Simulation summary

crystal  space group  case  method  remark  result  experiment
orthorhombic MgCdZn₂O₄ (magnesium cadmium zinc oxide)  Cmmm  +2.25% shear strain between [010] and [001]  PBEsol  -  lowest optical phonon at the zone centre (negative if imaginary) -66.00 cm⁻¹  -
orthorhombic SrAuZn₃ intermetallic  Fmm2  -  HSE12+SOC  -  density of states within about 0.4 eV of the Fermi level 0.409 states/eV per atom  -
monoclinic CaZrHf₂O₇ (calcium zirconium hafnium oxide)  C2  -1% biaxial strain in the (001) plane  HSE06+BSE  -  binding energy of the lowest direct exciton 0.981 eV; energy of the lowest bright exciton 5.479 eV; refractive index at 589 nm with excitons 2.015  -
HfZr2SiC4  P3m1  -0.75% biaxial strain in the (11-20) plane  r2SCAN  -  lattice constant a 3.448 Å; lattice constant c 11.35 Å; density 6.165 g/cm³; mean distance to the nearest neighbour 2.064 Å; shortest distance from Si to its first shell of neighbours 1.882 Å; longest distance from Si to its first shell of neighbours 2.085 Å  -
cubic MnTiF₆ (manganese titanium fluoride)  Fm3̄m  +1% uniaxial strain along [111]  MS-B86bl  -  net moment 0.62 μB/atom  -
HfWGeSi3  P4mm  -  PBEsol  without LO-TO splitting  top optical phonon 355 cm-1  -
chalcopyrite CuAlSe2  I-42d  -  Hartree-Fock  -  calculated band gap 9.07 eV  band gap 2.65 eV
LiSe5S3  P1  -  BEEF-vdW  -  energy of mixing from LiSe8 and LiS8 in the C2/m structure 15.05 meV/atom  -
Heusler MnCo₂Sn  -  -3% uniaxial strain along [110]  PBEsol  without LO-TO splitting  top optical phonon 266 cm-1  -
tetragonal Cs₄NaLi₃Se₄ (cesium sodium lithium selenide)  I4̄2m  -  PBEsol  -  mean electronic relative permittivity 4.483; long-wavelength refractive index (mean over directions) 2.117; birefringence (extraordinary less ordinary index) -0.053  -
tetragonal TaFePtPd intermetallic  I4̄m2  +2% biaxial strain in the (001) plane  HSE06  without LO-TO splitting  top optical phonon 200 cm-1  -
orthorhombic WRuSiGe₃  Amm2  -  PBEsol  -  bulk modulus 181 GPa  -